With DFT-HSE06, we obtain for a neutral vacant S site (4-fold site) in orthorhombic Fe2TlS3 (No. 63) (simulation box of 24 atoms) a maximum site-projected spin moment of 3.412 μB.

Calculations on a neutral Cu interstitial in WOI3 (P42/mnm) (40-atom cell) with rVV10 yield a maximum site-projected spin moment of 0.535 μB.

With DFT-r2SCAN, we obtain for a neutral Sr vacancy (site 1 of 2) in Sr3Ti2SnO9 (P-3m1) (30-atom cell) a maximum site-projected spin moment of 0.720 μB.

With DFT (LDA), we obtain for FeVO4-IV (remark: not the ground state) a maximum site-projected spin moment of 3.482 μB. When FeVO4 (P-1) is measured, the ordered moment is 4.51 μB (for Fe, the largest of three sites, along the ellipse's major axis, at 2 K, by neutron diffraction).

Calculations on a neutral Cd self-interstitial in monoclinic Cd5ZnS3Te3 (No. 8) (simulation box of 36 atoms) with DFT (LDA) yield a maximum site-projected spin moment of 0.001 μB.

With HSE12s, we obtain for the monoclinic BaVAs2O8(100) surface (No. 12) (t_film = 4.1 Å) a maximum site-projected spin moment of 0.680 μB.

Calculations on NaNpCO5 (Pmn21) with DFT-r2SCAN yield a maximum site-projected spin moment of 1.556 μB.

Calculations on La6Ni2In2SbS13 (P3) with DFT-HSE06 (remark: not the ground state) yield a maximum site-projected spin moment of 1.554 μB.

Calculations on Cs2NaCrF6 (Fm-3m) with LDA+U yield a maximum site-projected spin moment of 2.526 μB.

Calculations on Ru substituting for Mo in ε-MoO3 (1/8 substitution) with r²SCAN+rVV10 (remark: doubtful) yield a maximum site-projected spin moment of 0.798 μB.

Calculations on the tetragonal PdCrO4(110) surface (No. 109) (t_film = 8.9 Å) with HISS yield a maximum site-projected spin moment of 1.834 μB.

With DFT-r2SCAN, we obtain for beta′-LiNiPO4 a maximum site-projected spin moment of 1.722 μB. When LiNiPO4 (olivine, Pnma) is measured, the ordered moment is 2.2 μB (for Ni).

With DFT-PBEsol, we obtain for the rhombohedral KGdTe2(11-20) surface (No. 166) (t_film = 8.9 Å) a maximum site-projected spin moment of 6.974 μB.

With DFT-r2SCAN, we obtain for the CuMoO4-III(001) surface (t_film = 5.8 Å) (remark: not the ground state; doubtful: two programs disagree under PBEsol) a maximum site-projected spin moment of 0.676 μB.

With DFT-PBEsol, we obtain for triclinic MnSb2Te4 (No. 2) (remark: not the ground state; doubtful: the moment doesn't fit the electron count, so bands are partly filled on this k-mesh) a maximum site-projected spin moment of 4.198 μB.

Calculations on HfNbNi2Si4 (P4mm) with EV93 (remark: doubtful) yield a maximum site-projected spin moment of 0.273 μB.